DFT results

Crystal & Space group & measured & Theory & V/N [Å^3/atom] \\
\hline
chromatite (calcium chromate(VI)) & - & volume = 13.89 Å³/atom (diffraction) & r²SCAN & 13.6 \\
Zn4B6O12Te & I-43m & - & r²SCAN & 10.1 \\
AgSn$_2$As$_3$ & No. 9 & - & r2SCAN+rVV10 & 27.4 \\
Rb2LiGaF6 & R-3m & volume = 14.17 Å³/atom (diffraction) & r²SCAN & 14.0 \\
Sr$_2$NiTeO$_6$ & No. 87 & Sr2NiTeO6 (C2/m): volume = 12.34 Å³/atom (diffraction) & r2SCAN+U & 12.4 \\
Al2GaInO6 & C2/c, No. 15 & - & r²SCAN & 11.6 \\
ScPdZn & No. 63 & - & r²SCAN & 17.1 \\
K$_2$NaTlF$_6$ & No. 225 & - & r²SCAN & 16.4 \\
NbVO$_5$ & No. 129 & - & r²SCAN & 13.4 \\
IrPSe & No. 29 & - & r²SCAN & 16.6 \\
cubic CoSe2 & Pa-3 & volume = 16.76 Å³/atom (diffraction) & r²SCAN & 17.0 \\
Y$_2$Hf$_2$O$_5$S$_2$ & No. 139 & - & r²SCAN & 16.4 \\
Ag$_2$CdSiSe$_4$ & No. 121 & - & r2SCAN+rVV10 & 25.3 \\
GdPdSb$_2$ & No. 129 & - & r²SCAN & 23.9 \\
SrCuScSe$_2$S & No. 63 & - & r²SCAN & 21.6 \\
Cu2MnSn & Fm-3m & volume = 14.72 Å³/atom (diffraction) & r²SCAN & 14.9 \\
Pd$_{23}$Pt$_6$Sb & No. 139 & - & r²SCAN & 15.8 \\
clinopyroxene CaCoSi$_2$O$_6$ & - & volume = 11.09 Å³/atom (diffraction) & r2SCAN+U & 11.1 \\
Ca$_2$TiTaO$_6$ & No. 11 & - & r2SCAN+U & 11.9 \\
Nb2VSe4 & C2/m & - & r²SCAN & 19.9 \\
KLi$_4$NbO$_5$ & No. 2 & - & r²SCAN & 10.8 \\
corundum-type Co$_4$Nb$_2$O$_9$ & - & volume = 10.93 Å³/atom (297 K, diffraction) & r2SCAN+U & 10.9 \\
KCr$_3$S$_5$ & No. 12 & - & r²SCAN & 19.2 \\
Ge2S5 & P-1 & - & r2SCAN+rVV10 & 24.9 \\